When an isolated sheet of SnPtSe$_4$ [P2/m] (1 layer) is calculated with rev-vdW-DF2, the electron affinity is 4.87 eV.
When an isolated sheet of Sn$_3$SiS$_8$ [C2/m] (2 layers) is calculated with HSE06@PBE, the electron affinity is 5.13 eV.
We ran PBE0@PBE on an isolated sheet of α-GeSe (2 layers) and found that its electron affinity is 3.05 eV. Experiment gives GeSe (Pnma) an electron affinity of 4.27 eV (ionisation energy less the band gap).
We ran optB86b-vdW on an isolated sheet of WTe$_2$ and found that its electron affinity is 3.65 eV.
When an isolated sheet of MoSTe [R3m] (1 layer) is calculated with DFT-HSE06 (remark: doubtful), the electron affinity is 4.74 eV.
When an isolated sheet of BiSbTe$_3$ [C2/m] (1 layer) is calculated with DFT (LDA), the electron affinity is 4.59 eV.
When the (010) surface plane of Sc$_2$TiSiO$_7$ [Cm] (12.9 Å film) is calculated with DFT-PBE, the electron affinity is 2.32 eV.
We ran DFT-PBEsol on the (11-20) facet of InGaAl2Sb4 [R3m] (8.8 Å thick layer) and found that its electron affinity is 4.08 eV.
We ran WC on the (110) surface of K2Se3 [Cmc21] (6.0 Å film) and found that its electron affinity is 2.87 eV.
When the (100) surface plane of LaSbTe [P4/nmm] (8.8 Å film) is calculated with DFT-PBE, the electron affinity is 4.24 eV.
We ran DFT (LDA) on an isolated sheet of AlGaTe$_2$ and found that its electron affinity is 3.92 eV.
When the (100) surface plane of Al$_3$As$_2$Sb [I$\bar{4}$m2] (6.3 Å film) is calculated with rSCAN, the electron affinity is 5.08 eV.
We ran WC on the (11$\bar{2}$0) surface plane of PbSnSSe [R3m] (6.3 Å film) and found that its electron affinity is 3.94 eV.
We ran DFT-PBE on the (101) surface plane of GeCu$_2$O$_4$ [I$\bar{4}$2m] (4.1 Å film) and found that its electron affinity is 6.84 eV.
We ran DFT-PBE on the (110) surface plane of Be$_3$ZnO$_4$ [Amm2] (3.9 Å film) and found that its electron affinity is 3.13 eV.
When a sheet of GaS [R-3m] (3 layers) is calculated with r2SCAN+D4, the electron affinity is 3.72 eV.
We ran WC on the (001) surface plane of thenardite (Na$_2$SO$_4$) [Fddd] (6.2 Å film) and found that its electron affinity is 1.88 eV.
We ran DFT-PBEsol on the (010) surface plane of NaLiAl$_2$O$_4$ [C2/m] (7.1 Å film) and found that its electron affinity is 2.17 eV.
When the (110) surface of zinc-blende AlAs [F-43m] (10.1 Å film) is calculated with DFT-PBEsol, the electron affinity is 4.67 eV. Experimentally, AlAs (F-43m) has an electron affinity of 3.5 eV (300 K).
When the (10$\bar{1}$0) surface plane of 4H-ZnSe [P6$_3$mc] (6.9 Å film) is calculated with DFT-PBEsol, the electron affinity is 4.06 eV. Experimentally, ZnSe (F-43m) has an electron affinity of 4.09 eV (approximate value).
We ran DFT-HSE06 on an isolated sheet of PtS$_2$ [P$\bar{3}$m1] (3 layers) and found that its electron affinity is 4.76 eV.
When a film, in (11$\bar{2}$0) orientation, of Na$_2$HCl (about 7 Å thick ({110} on the underlying cubic axes)) is calculated with DFT (LDA), the electron affinity is 1.78 eV.
We ran DFT-r2SCAN on the (110) surface plane of ZnO [F$\bar{4}$3m] (6.4 Å film) and found that its electron affinity is 4.38 eV. When ZnO (P63mc) is measured, the electron affinity is 4.2 eV.
We ran DFT-PBEsol on the (11$\bar{2}$0) surface plane of GaAlP$_2$ [P3m1] (7.6 Å film) and found that its electron affinity is 3.96 eV.